Computed values

optB88-vdW run on NbW6Mo [P4/mmm, #123], neutral Mo on the W site (site 3 of 3), supercell of 32 atoms finished: electronic DOS in a window of about ±0.4 eV centered on the Fermi energy = 0.455 states/eV per atom
r²SCAN run on Cd2SnO4 [Pbam], Mo substituting for Sn, 1 in 4 (remark: doubtful: the moment doesn't fit the electron count, so bands are partly filled on this k-mesh) finished: total spin magnetic moment of the cell = 1.812 μ_B, largest local magnetic moment (spin contribution) = 1.120 μ_B
HSE12 run on SnGeTe3 [Ima2, #46], (010) slab, 6.3-Å-thick slab (remark: doubtful: it includes the strain energy of another functional's geometry) finished: surface energy γ = 0.0 J/m^2
r2SCAN+rVV10 run on Fe2BiSbO8 [Immm, #71] (remark: not the ground state) finished: electronic DOS in a window of about ±0.4 eV centered on the Fermi energy = 0.082 states/eV per atom, spin polarization ratio near the Fermi energy = 80.53 %, largest local magnetic moment (spin contribution) = 4.088 μ_B
AM05 run on Y2Co3ZnGe4 [C222, #21], Lu-on-Y substitution, 1 in every 6 substituted (remark: doubtful) finished: total spin magnetic moment of the cell = 1.928 μ_B
v2-sregTM run on Co2AlSi2 [P-3m1, #164] finished: calculated E_gap = 0.0 eV
PBEsol run on YbGa [Pm-3m, #221], (110) slab, 10.0-Å-thick slab finished: vacuum work function = 3.1 eV
HSE06 run on SrTeO4 [C2/c, #15], (001) slab, 6.2-Å-thick slab finished: calculated smallest valence-to-conduction band gap at the same k-point = 2.860 eV
PBEsol run on Cr5Ir [P4/mmm, #123], Ni-on-Ir substitution, 1 in every 4 substituted finished: electronic DOS in a window of about ±0.4 eV centered on the Fermi energy = 1.088 states/eV per atom, spin polarization ratio near the Fermi energy = 5.59 %, total spin magnetic moment of the cell = 3.035 μ_B, largest local magnetic moment (spin contribution) = 0.455 μ_B
LDA run on CsCu4Se3 [P4/mmm, #123], neutral Se vacancy (8-fold site), supercell of 32 atoms finished: electronic DOS in a window of about ±0.4 eV centered on the Fermi energy = 0.575 states/eV per atom
PBEsol run on V2CoNi2Si4 [I4mm, #107], (100) slab, 3.8-Å-thick slab finished: nearest-neighbor distance averaged over all atoms = 2.198 angstrom, slab thickness between the outermost nuclei = 2.172 angstrom, minimum atomic pair distance r_min = 2.039 angstrom
vdW-DF3-opt2 run on SrPdAgSi2 [I-4m2], (100) surface, 4.3 Å film finished: vacuum work function = 3.6 eV
HSE06 run on chalcopyrite ZnSiAs2 [I-42d, #122], Te-on-Si substitution, 1 in every 10 substituted finished: calculated largest energy gap near the Fermi level = 0.763 eV, calculated energy gap between occupied and unoccupied states = 0.763 eV [measured: undoped ZnSiAs2 (I-42d): band gap 1.7 eV]
GW (G0W0 from r2SCAN) run on ScAl2N3 [P3m1] finished: calculated largest energy gap near the Fermi level = 4.495 eV, calculated energy gap between occupied and unoccupied states = 4.495 eV
TM run on Fe2Co3Ni2 [C2/m] finished: calculated E_gap = 0.0 eV
r²SCAN run on Hf3VAl2C2 [P3m1], (11-20) surface, 4.7 Å film finished: nearest-neighbor distance averaged over all atoms = 2.251 angstrom, slab thickness between the outermost nuclei = 3.248 angstrom, minimum atomic pair distance r_min = 1.950 angstrom
PBEsol run on Ba2SiO2S2 [P2_1/m, #11] finished: calculated E_gap = 3.1 eV
HSE06 run on K2Cd2STe2 [C2/m, #12] finished: calculated E_gap = 2.4 eV
r²SCAN run on L21 TiPd2In finished: length of lattice vector a = 6.401 angstrom, density ρ = 9.509 g cm⁻³, nearest-neighbor distance averaged over all atoms = 2.772 angstrom, minimum atomic pair distance r_min = 2.772 angstrom [measured: a = 6.365 Å]
PET-OMat-S (machine-learned potential) run on Mg6PtGa2 [P-62m] finished: formation enthalpy = -0.3 eV per atom
r2SCAN+rVV10 run on CoPtCu [P4mm, #99], (110) slab, 5.7-Å-thick slab finished: vacuum work function = 5.1 eV
HSE06 run on MgCdZnS3 [Imm2, #44] finished: calculated smallest valence-to-conduction band gap at the same k-point = 3.064 eV
r2SCAN+D3(BJ)-ATM+SOC run on Ba2CdAsBi [Cmc21], (110) surface, 18.3 Å film (remark: doubtful: it includes the strain energy of another functional's geometry) finished: surface energy γ = 0.7 J/m^2
HSE06 run on Ba4MgIn [P4/mmm], (110) surface, 6.0 Å film (remark: doubtful: it includes the strain energy of another functional's geometry) finished: surface energy γ = 0.4 J/m^2
vdW-DF-cx run on paramelaconite (Cu4O3) finished: electronic DOS in a window of about ±0.4 eV centered on the Fermi energy = 0.477 states/eV per atom, spin polarization ratio near the Fermi energy = 2.50 %, largest local magnetic moment (spin contribution) = 0.162 μ_B [measured: ordered moment 0.46 μB (single crystal, for Cu, single-crystal neutron diffraction)]
HSE06 run on CeCr2CSi2 [P4/mmm, #123], neutral Cr vacancy, supercell of 24 atoms finished: electronic DOS in a window of about ±0.4 eV centered on the Fermi energy = 0.421 states/eV per atom
PBEsol run on Ir2Co [C2/m], (100) surface, 14.0 Å film finished: vacuum work function = 5.3 eV
PET-OMAD-S (machine-learned potential) run on Ta2NbP3 [R32, #155] finished: stiffness matrix element C44 = 184.1 GPa, ν_H = 0.261, longitudinal acoustic velocity (polycrystalline average) = 5.851 km s⁻¹, transverse sound velocity v_t of the polycrystalline aggregate = 3.330 km s⁻¹, Debye temperature (elastic) = 442.2 K
r²SCAN run on HfZrBiSb [P-3m1] finished: electronic DOS in a window of about ±0.4 eV centered on the Fermi energy = 0.392 states/eV per atom
r2SCAN+D3(BJ) run on ordered In0.5Ga0.5S0.75Se0.25 [R3m, #160] finished: length of lattice vector a = 3.774 angstrom, cell parameter along the c axis = 48.15 angstrom
SevenNet-l3i5 (machine-learned potential) run on AgAu2InSb2 [P-4m2], neutral Au vacancy, 24-atom cell, from the pure elements finished: formation energy E_f = 0.5 eV
rMS-RPBEl run on CaP3, (110) film, t ≈ 11 Å, outermost P atoms replaced with Sb finished: electronic DOS in a window of about ±0.2 eV centered on the Fermi energy = 0.472 states/eV per atom